{"formula": "B2 TiCo", "sg": "Pm-3m", "case": "-1.5% uniaxial strain along [111]", "xc": "SCAN", "remark": "doubtful", "DOS within ~0.2 eV of EF [states/eV per atom]": 1.427, "⟨vF⟩ [10⁵ m/s]": 3.052}
{"formula": "rhombohedral TlBiS2", "sg": "R-3m", "xc": "PET-OMAD-S (machine-learned potential)", "average volume per atom [Å³ per atom]": 26.1, "experiment": "volume = 26.59 Å³/atom (295 K, diffraction)"}
{"formula": "rock-salt SrTe", "case": "(001) biaxial strain, ε = +0.8%", "xc": "r2SCAN", "hole effective mass (harmonic mean over directions) [mₑ]": 0.388, "energy relative to the unstrained structure [meV per atom]": 1.210, "mean biaxial stress (tension positive) [GPa]": 0.688}
{"formula": "CaTi2SnO6", "sg": "Fm-3m", "xc": "MACE-MPA-0 (machine-learned potential)", "frequency of the lowest Γ-point optical mode (negative values denote imaginary frequencies) [1/cm]": -182.2}
{"formula": "Ta2O5", "sg": "Pmm2", "case": "+1.5% shear strain between [001] and [100]", "xc": "r2SCAN", "hole effective mass (harmonic mean over directions) [mₑ]": 1.812, "energy relative to the unstrained structure [meV per atom]": 0.671, "shear stress τ [GPa]": 1.145}
{"formula": "CuPt-ordered InGaSb2", "sg": "R3m", "xc": "r2SCAN", "average volume per atom [Å³ per atom]": 32.1}
{"formula": "ScInN2", "sg": "R-3m", "case": "+2% biaxial strain in the (0001) plane", "xc": "LDA", "calculated minimum direct band gap [eV]": 1.973}
{"formula": "tetragonal YNbO4", "sg": "I-4m2", "case": "+2% axial strain along [110] at fixed cross-section", "xc": "PBEsol", "remark": "doubtful", "hole effective mass (harmonic mean over directions) [mₑ]": 2.829}
{"formula": "tetragonal Al2GaAs3", "sg": "I-4m2", "case": "+3% (110) biaxial strain, out-of-plane dimension fixed", "xc": "SevenNet-l3i5 (machine-learned potential)", "energy relative to the unstrained structure [meV per atom]": 17.80, "mean biaxial stress (tension positive) [GPa]": 3.788}
{"formula": "WMoO6", "sg": "P4cc", "case": "+0.75% uniaxial strain along [001]", "xc": "PBEsol", "remark": "doubtful", "electron effective mass m* [mₑ]": 0.24}
{"formula": "monoclinic In2GaAlN4", "sg": "Pm", "xc": "HSE06", "calculated bandgap [eV]": 1.64}
{"formula": "tetragonal Rb2FeV2O7", "sg": "P-42_1m", "xc": "PBE+U", "largest atomic spin magnetic moment [μ_B]": 3.710}
{"formula": "orthorhombic Li2AuP", "sg": "Cmcm", "xc": "PBE", "frequency of the lowest Γ-point optical mode (negative values denote imaginary frequencies) [1/cm]": -59.24}
{"formula": "InGa2N3", "sg": "Cm", "xc": "GLLB-SC", "electron effective mass m* [mₑ]": 0.12}
{"formula": "tetragonal Ca2Cu3O4Cl2", "sg": "I4/mmm", "xc": "LDA", "calculated bandgap [eV]": 0.00}
{"formula": "monoclinic Rb4Pd3Ni3S8", "sg": "C2", "case": "(001) biaxial strain, ε = -1%", "xc": "SevenNet-0 (machine-learned potential)", "energy relative to the unstrained structure [meV per atom]": 0.466, "mean biaxial stress (tension positive) [GPa]": -0.268}
{"formula": "4H diamond (C)", "sg": "P63/mmc", "xc": "rev-vdW-DF2", "Debye temperature derived from elastic moduli [K]": 2220, "experiment": "C (diamond, Fd-3m): Debye temperature = 1860 K"}
{"formula": "cubic Mn3ZnN", "sg": "Pm-3m", "xc": "PET-OMat-S (machine-learned potential)", "ΔEf [eV atom⁻¹]": -0.27}
{"formula": "rhombohedral Hg2Zn5S6Te", "sg": "R3m", "case": "(0001) biaxial strain, ε = +2%", "xc": "r²SCAN+D3(BJ)", "energy relative to the unstrained structure [meV per atom]": 6.034, "mean biaxial stress (tension positive) [GPa]": 2.234}
{"formula": "orthorhombic Na3LiZn2S4", "sg": "Imm2", "xc": "HSE06@PBE", "calculated minimum direct band gap [eV]": 2.661}
{"formula": "TiO2-II", "sg": "Pbcn", "case": "-1% biaxial strain in the (010) plane", "xc": "GFN1-xTB (tight binding)", "average volume per atom [Å³ per atom]": 9.1, "experiment": "unstrained TiO2 (P42/mnm): volume = 10.41 Å³/atom (diffraction)"}
{"formula": "trigonal Ta2B", "sg": "P-3m1", "xc": "PBEsol", "DOS within ~0.2 eV of EF [states/eV per atom]": 0.706, "⟨vF⟩ [10⁵ m/s]": 4.020, "C11 [GPa]": 418.2, "C12 [GPa]": 124.6, "C13 [GPa]": 117.0, "C33 [GPa]": 417.8}
{"formula": "HfPtSe4", "sg": "P2/m", "xc": "r²SCAN+rVV10", "remark": "doubtful: it includes the strain energy of another functional's geometry", "ΔEf [eV atom⁻¹]": -0.91}
{"formula": "cubic TaN", "xc": "PBE", "calculated density [g cm⁻³]": 14.99, "average nearest-neighbor distance [Å]": 2.210, "unit cell dimension a [Å]": 4.421, "⟨d⟩ from the Ta site to its 6 NNs [Å]": 2.210, "experiment": "density = 15.6 g/cm³ (δ, fcc), a = 4.336 Å (δ, fcc)"}